Simulation summary

Task: estimate the PW91 result for tetragonal Cd₂ZnSe₃ (space group I4̄m2).
Answer: polycrystalline shear modulus in the Voigt-Reuss-Hill approximation 17.11 GPa, Young's modulus (Voigt–Reuss–Hill average) 46.17 GPa, elastic constant C11 77.78 GPa, elastic constant C12 29.96 GPa and elastic constant C13 44.45 GPa

Q: What does rev-vdW-DF2 give for monoclinic AlB₂N₃ (space group Cm) (+2.4% (001) biaxial strain)?
A: The unit-cell parameter a is 4.751 Å, the cell parameter along the b axis is 8.132 Å, the c-axis length is 3.191 Å, the crystallographic density Dx is 2.723 g/cm^3, the mean NN distance is 1.547 Å and the smallest first-neighbour distance of aluminum is 1.865 Å.

Q: What does LDA give for rutile titanium(IV) oxide (space group P4₂/mnm) (ε_biax = +2.25% in the (001) plane, all other strains zero)?
A: The strain-induced change in total energy is 14.78 meV/atom and the mean biaxial stress (tension positive) is 10.20 GPa.

In experiments on MgY (Pm-3m), the shear modulus is 26.8 GPa (Voigt average from measured stiffnesses), the C11 is 53.3 GPa, the C12 is 36.4 GPa and the C44 is 39 GPa.
Q: What does MEAM (force field) give for CsCl-type MgY (optimized from the CsCl prototype)?
A: The polycrystalline shear modulus in the Voigt-Reuss-Hill approximation is 22.26 GPa, the Young's modulus (Voigt–Reuss–Hill average) is 57.32 GPa, the elastic constant C11 is 64.83 GPa, the elastic constant C12 is 35.03 GPa, the elastic constant C44 is 29.14 GPa and the VRH Poisson's ratio is 0.287.

Q: What does PBE give for half-Heusler ZrPdSn?
A: The calculated smallest direct gap is 1.015 eV.

Task: estimate the SevenNet-0 (machine-learned potential) result for PtNi3Al4 (space group P4/mmm) (-4.5% uniaxial strain along [110]).
Answer: average volume per atom 12.6 A^3/atom

Task: estimate the EAM (force field) result for TiNiCu2Al8 (space group P422) (+2.4% biaxial strain in the (110) plane, other dimensions held).
Answer: strain-induced change in total energy 8.805 meV/atom and mean biaxial stress (tension positive) 3.381 GPa

Task: estimate the PBEsol result for a nanosheet of NbReS₄.
Answer: hole eff. mass (directional harmonic avg.) 1.990 m0

Measurements on MnAu (phase not stated) find a band gap of 0 eV (metallic, no gap).
Task: estimate the vdW-DF result for cubic MnAu (space group Pm3̄m).
Answer: calculated energy gap 0.00 eV

Task: estimate the revPBE result for trigonal GeSi₂ (space group P3m1) (-2.4% (112̄0) biaxial strain) (remark: without LO-TO splitting).
Answer: highest Γ-point phonon frequency 493 1/cm

Q: What does r2SCAN+rVV10 give for hexagonal NbMoS₄ (space group P6̄m2)?
A: The D(E) averaged from about 0.2 eV below to about 0.2 eV above EF is 0.423 states/eV per atom.

Q: What does PBE0@PBE give for SnGe3HfSiN8 (space group Pm) (+1.5% uniaxial strain along [100]) (remark: doubtful: the step to a band edge, which was taken from another method's bands, may not hold here)?
A: The calculated energy gap is 3.42 eV.

Task: estimate the r2SCAN+rVV10 result for trigonal ordered HfS₁.₇₅Se₀.₂₅ (space group P3m1) (-2.25% (0001) biaxial strain).
Answer: average electron effective mass 0.48 m0

Task: estimate the PBEsol result for tetragonal PbSrZrSnO₆ (space group P4/mmm) (pressure: 2.5 GPa).
Answer: average volume per atom 13.6 A^3/atom

Q: What does LAK give for hexagonal TaNbVN₃ (space group P6̄m2) (P6̄m2-type order, 14% pairs of dissimilar atoms)?
A: The D(E) averaged from about 0.4 eV below to about 0.4 eV above EF is 0.089 states/eV per atom.

Task: estimate the PBEsol result for hexagonal ordered Ta₀.₅Nb₀.₅P (space group P6̄m2) (ε_biax = +2.25% in the (0001) plane, all other strains zero) (remark: doubtful).
Answer: D(E) averaged from about 0.2 eV below to about 0.2 eV above EF 0.195 states/eV per atom

Q: What does PET-OMat-S+D3(BJ) (machine-learned potential) give for In3GaTeSe3 (space group P3m1) (remark: without LO-TO splitting)?
A: The highest Γ-point phonon frequency is 247 1/cm.

Task: estimate the PBE+D3(BJ) result for orthorhombic NbW₂MoS₈ (space group Pmm2).
Answer: ΔEf -1.01 eV per atom

Task: estimate the optB88-vdW result for tetragonal CaAgCoAs₂ (space group I4̄m2).
Answer: net magnetic moment μ 0.00 μB per atom

In the lab, PbSe (Fm-3m) shows a formation enthalpy of -99.5 kJ/mol (298.15 K, recalculated from 473-573 K data, electrochemical cell).
Q: What does PET-MAD-S 1.6 (machine-learned potential) give for rock-salt lead monoselenide (remark: doubtful: it includes the strain energy of another functional's geometry)?
A: The ΔEf is -0.69 eV per atom.

As measured, InP (F-43m) has a Poisson's ratio of 0.36, a longitudinal speed of sound of 5.13 km/s and a transverse speed of sound of 3.1 km/s. As measured, InP (zincblende, F-43m) has a Knoop hardness of 535 kgf/mm² (300 K).
Q: What does PBEsol give for wurtzite indium monophosphide?
A: The elastic constant C33 is 130.1 GPa, the elastic constant C44 is 26.49 GPa, the VRH Poisson's ratio is 0.293, the calculated Vickers hardness (empirical relation) is 4.822 GPa, the polycrystalline longitudinal sound velocity is 4.785 km s⁻¹ and the aggregate shear-wave velocity VS is 2.587 km s⁻¹.

Task: estimate the mBJ result for MgGeO3 (space group R32) (+0.8% biaxial strain in the (11-20) plane) (remark: doubtful).
Answer: hole eff. mass (directional harmonic avg.) 3.266 m0

Task: estimate the PET-OMat-S (machine-learned potential) result for cubic ordered Ta₃Sn₀.₅Ge₀.₅ (space group Pm3̄) (+0.5% (001) biaxial strain).
Answer: strain-induced change in total energy 0.629 meV/atom and mean biaxial stress (tension positive) 1.092 GPa

Q: What does PBEsol give for tetragonal ordered BaHf₀.₅Zr₀.₅N₂ (space group P4mm) (remark: doubtful)?
A: The average electron effective mass is 0.27 m0.

Measurements on Mo (Im-3m) find a volume of 15.59 Å³/atom (diffraction).
Task: estimate the r2SCAN+rVV10 result for bcc molybdenum.
Answer: average volume per atom 15.6 A^3/atom

In experiments on ZnS (F-43m), the band gap is 3.68 eV (zincblende, 300 K).
Q: What does PBE0@PBE give for zinc-blende ZnS (space group F-43m)?
A: The calculated energy gap is 4.07 eV.

Q: What does PBE+U give for orthorhombic Zn₃B₂VO₈ (space group Pmc2₁)?
A: The ΔEf is -2.26 eV per atom.

Task: estimate the revPBE result for tetragonal KLaSn₂S₆ (space group P4/mmm) (remark: doubtful: it includes the strain energy of another functional's geometry).
Answer: ΔEf -0.76 eV per atom

Q: What does r²SCAN give for orthorhombic Cu₂CoSnS₄ (copper cobalt tin sulphide) (space group Fmm2)?
A: The net magnetic moment μ is 0.00 μB per atom.

Task: estimate the r2SCAN0 result for orthorhombic ordered PbZr₀.₅Ti₀.₅O₃ (space group Amm2) (remark: doubtful: it includes the strain energy of another functional's geometry).
Answer: relative energy E_rel (reference: Pmm2 ordering) 6.560 meV/atom

Task: estimate the GFN1-xTB (tight binding) result for SnSi5C6 (space group Cm) (+2.4% biaxial strain in the (001) plane, other dimensions held).
Answer: hole eff. mass (directional harmonic avg.) 0.887 m0, strain-induced change in total energy 18.32 meV/atom and mean biaxial stress (tension positive) 10.07 GPa

Experiment gives ZrSiO4 (I41/amd) a formation enthalpy of -2024 kJ/mol (298 K, NIST-JANAF thermochemical tables).
Q: What does PBE give for monoclinic ZrSiO₄ (zirconium(IV) silicate) (space group P2) (remark: doubtful: it includes the strain energy of another functional's geometry)?
A: The ΔEf is -2.96 eV per atom.